Computed values

rhombohedral GeLi3Mg4 [R-3m] by DFT (PBEsol) => electronic density of states near the Fermi level (within about 0.2 eV) 0.356 states/eV per atom
W4CoAl3 [Cm], on the lattice of Ti4CoAl3 by DFT (PBEsol) => electronic density of states near the Fermi level (within about 0.2 eV) 0.757 states/eV per atom, spin polarisation near the Fermi level 3.85 %, largest on-site spin moment 0.627 μB
NiAu2Sn4 [R-3m], on the lattice of PdAu2Sn4 by HSE06 hybrid DFT => electronic density of states near the Fermi level (within about 0.2 eV) 0.377 states/eV per atom
Pd3Cu3Au2 [Cmmm], +2% biaxial strain in the (001) plane, other dimensions held by WC => electronic density of states near the Fermi level (within about 0.2 eV) 0.474 states/eV per atom, strain energy per atom 12.43 meV/atom, average in-plane stress (σxx + σyy)/2 (tensile > 0) 6.431 GPa
cubic Cd3PbSe4 [Pm-3m], at the lattice parameters of Cd3PbS4 by PET-MAD-S 1.6 (machine-learned potential) => bulk modulus 98 GPa
orthorhombic PbPt10Sn [Pmmm] by r2SCAN meta-GGA => heat of formation -0.13 eV atom⁻¹
orthorhombic BaCoP2Rh4 [Immm] by r2SCAN meta-GGA => calculated bandgap 0.00 eV
tetragonal Ba2Nb5O9 [P4/mmm], (001) in-plane biaxial strain of +3%, no out-of-plane cell relaxation by WC => electronic density of states near the Fermi level (within about 0.4 eV) 0.220 states/eV per atom
CsCl-type CoSi [Pm-3m], -1% uniaxial strain along [111] by DFT (PBEsol) => calculated bandgap 0.00 eV
orthorhombic Cd2PbSTe2 [Imm2] by evGW0@r2SCAN => calculated minimum direct band gap 1.927 eV
α-PbO2-type O2Sn by HSE06 hybrid DFT => cell volume per atom 11.8 Å³ per atom; vs measured: O2Sn (P42/mnm): volume 11.92 Å³/atom (diffraction)
rhombohedral Al2Ga5P4Sb3 [R3m], (10-10) plane strained biaxially by -2.4% by PET-OMAD-S (machine-learned potential) => cell volume per atom 23.0 Å³ per atom
tetragonal AuMg3Rh4 [P4/mmm] by PET-OMat-S (machine-learned potential) => G_Hill 53.91 GPa, Young's modulus E in the Hill approximation 142.3 GPa, elastic stiffness coefficient c11 231.3 GPa, elastic stiffness coefficient c12 42.59 GPa, elastic stiffness coefficient c13 118.0 GPa, elastic stiffness coefficient c33 162.7 GPa
monoclinic In2O7Si2 [C2/m], pressurized to 10 GPa by DFT (PBEsol) => median energy of optical excitations 10.74 eV
Li2InGaS4 [I-42m] by r2SCAN meta-GGA => optical absorption threshold at 10 per micron 3.741 eV, reflectance at 589 nm 16.49 %, refractive index at 589 nm 2.367, imaginary part of the refractive index at 589 nm 0.000, refractive index at 193 nm 2.507, imaginary part of the refractive index at 193 nm 1.187
B2 PtTi [Pm-3m] by r2SCAN meta-GGA => theoretical density 12.75 g/cm3, mean nearest-neighbour (NN) spacing 2.739 Å, lattice parameter a 3.163 Å, minimum Pt–neighbor distance d_min 2.739 Å; vs measured: a = 3.192 Å (B2)